Task: estimate the r²SCAN result for ZnCu2GeS4 in Ama2 (+0.75% biaxial strain in the (100) plane).
Answer: atomic volume 19.0 Å³ per atom

Experimentally, HgSrGeSe4 (Ama2) at ambient pressure has a volume of 27.61 Å³/atom (293 K, diffraction).
Q: What does r²SCAN give for HgSrGeSe4 in Ama2 (at 1 GPa)?
A: The atomic volume is 27.7 Å³ per atom.

Task: estimate the r²SCAN result for ordered Ge0.2Si0.8C in Cm (on the lattice of SnSi4C5).
Answer: calculated direct band gap 2.393 eV

Q: What does MACE-MPA-0 (machine-learned potential) give for ordered Mg0.5Cd0.5S0.75Se0.25 in Cmm2?
A: The incompressibility is 50 GPa.

Q: What does optB86b-vdW give for B1-MoN in Fm-3m?
A: The electronic DOS in a window of about ±0.4 eV centered on the Fermi energy is 0.849 states/eV per atom.

Task: estimate the mBEEF result for Cu2Ni3Co in P3m1.
Answer: electronic DOS in a window of about ±0.2 eV centered on the Fermi energy 0.819 states/eV per atom, spin polarization near the Fermi level -64.08 % and largest atomic spin magnetic moment 1.893 μ_B

Q: What does LAK give for HfBaSb2O8 in C2/m?
A: The electron effective mass m* is 0.46 mₑ.

Task: estimate the PBEsol result for CsCuSe in P63/mmc.
Answer: electron effective mass m* 0.08 mₑ

Task: estimate the HSE12 result for Hg2Cd3Se4Te in Imm2.
Answer: calculated VBM–CBM gap 0.85 eV

Task: estimate the PBEsol result for AgAlGeS4 in I-4 (-2% uniaxial strain along [001]).
Answer: orientationally averaged effective hole mass (harmonic average) 1.147 mₑ, median energy of optical transitions 5.516 eV, strain energy 0.679 meV atom⁻¹ and uniaxial normal stress (compression negative) -0.470 GPa

Task: estimate the r²SCAN result for Sn2InPd3 in P6/mmm (P6/mmm order with 30% unlike pairs).
Answer: atomic volume 20.3 Å³ per atom

Task: estimate the HISS+SOC result for SnLa2O2 in I4/mmm.
Answer: calculated VBM–CBM gap 0.00 eV

Task: estimate the r²SCAN result for Sb7AlN4P4 in P3m1 (on the lattice of In7AlN4P4).
Answer: electronic DOS in a window of about ±0.4 eV centered on the Fermi energy 0.326 states/eV per atom

Q: What does rev-vdW-DF2 give for WMo2S2Se4 in Cm (remark: doubtful)?
A: The electron effective mass m* is 0.61 mₑ.

Task: estimate the MS-B86bl result for AlMn in P4/mmm (spins up-up-down).
Answer: net magnetic moment μ 0.35 μB per atom

Q: What does PBEsol give for MnPtGe in P63/mmc?
A: The lowest zone-center optical phonon frequency (negative if imaginary) is 57.80 cm^-1.

Task: estimate the r²SCAN result for PbZn2Y2 in P4/mbm (remark: doubtful).
Answer: electronic DOS in a window of about ±0.2 eV centered on the Fermi energy 0.389 states/eV per atom

Q: What does rVV10 give for Np2Rh2In in P4/mbm?
A: The net magnetic moment μ is 1.40 μB per atom.

In experiments on unstrained GeO2 (rutile, P42/mnm), the optical gap is 5.35 eV (direct-allowed transition).
Task: estimate the r2SCAN+rVV10 result for cristobalite-type GeO2 in P41212 (+3.6% shear strain between [100] and [001]).
Answer: calculated VBM–CBM gap 4.14 eV

Task: estimate the OFR2 result for Ni3Au2AgBi2 in Amm2.
Answer: electronic DOS in a window of about ±0.2 eV centered on the Fermi energy 0.576 states/eV per atom

Q: What does MACE-MPA-0 (machine-learned potential) give for ZnIr2Fe in P4/mmm (remark: not the ground state)?
A: The G_Hill is 83.88 GPa, the Young's modulus E in the Hill approximation is 223.2 GPa, the C11 is 373.8 GPa, the C12 is 76.90 GPa, the C13 is 198.9 GPa and the C33 is 278.1 GPa.

Task: estimate the PBEsol result for MnFe3PtNi in Pmm2 (remark: doubtful).
Answer: ΔEf -0.05 eV/atom

Q: What does PBEsol give for Ta3Hf2W3C8 in P2/m?
A: The W-site bond length averaged over the 6 nearest neighbours is 2.189 Å.

Q: What does HSE06 give for RuPrNaH6 in P4/nmm?
A: The calculated VBM–CBM gap is 3.56 eV.

Task: estimate the HSE06 result for Cu3Se2 in R32 (at 8 GPa).
Answer: calculated VBM–CBM gap 0.00 eV

Task: estimate the HSEsol result for Mn3Al2Si in Cmmm (on the lattice of Mn3Al2Ge).
Answer: electronic DOS in a window of about ±0.2 eV centered on the Fermi energy 0.429 states/eV per atom, spin polarization near the Fermi level -44.26 % and largest atomic spin magnetic moment 3.383 μ_B

Task: estimate the r²SCAN result for Sc2Au2Ag3 in C2/m (on the lattice of Sc2Au2Zn3).
Answer: ⟨dNN⟩ 2.621 Å and mean first-shell distance at the Ag site 2.678 Å

Task: estimate the PBEsol result for CsGeSbBr6 in P312.
Answer: C33 11.82 GPa, C44 4.97 GPa, Voigt-Reuss-Hill Poisson ratio ν_VRH 0.359, longitudinal wave velocity of the polycrystalline aggregate 2.130 km s⁻¹, transverse acoustic velocity vT in polycrystalline form 0.999 km s⁻¹ and Debye temperature from elastic constants 97.89 K

Measurements on TiCdO3 (R-3) find a band gap of 4.03 eV (film, 174.85 nm, UV-Vis transmission).
Task: estimate the PBEsol result for ilmenite-type TiCdO3 (at 6 GPa).
Answer: calculated direct band gap 3.183 eV

Q: What does r2SCAN+SOC give for CrBaLi2O4 in I-42m (spins up-down-up-down)?
A: The largest atomic spin magnetic moment is 1.810 μ_B, the largest orbital moment magnitude on any atom is 0.028 μ_B and the total energy with respect to the solution started from parallel spins is -0.769 meV per Cr atom.

Q: What does PBEsol give for Au9MnTi2 in P4/mmm?
A: The calculated density is 15.85 g/cm^3, the unit-cell parameter a is 4.047 Å and the Ti-site bond length averaged over the 12 nearest neighbours is 2.877 Å.

Experimentally, TiTe2 (P-3m1) has a volume of 26.76 Å³/atom (diffraction).
Task: estimate the optB88-vdW result for 1T-TiTe2 in P-3m1.
Answer: atomic volume 28.4 Å³ per atom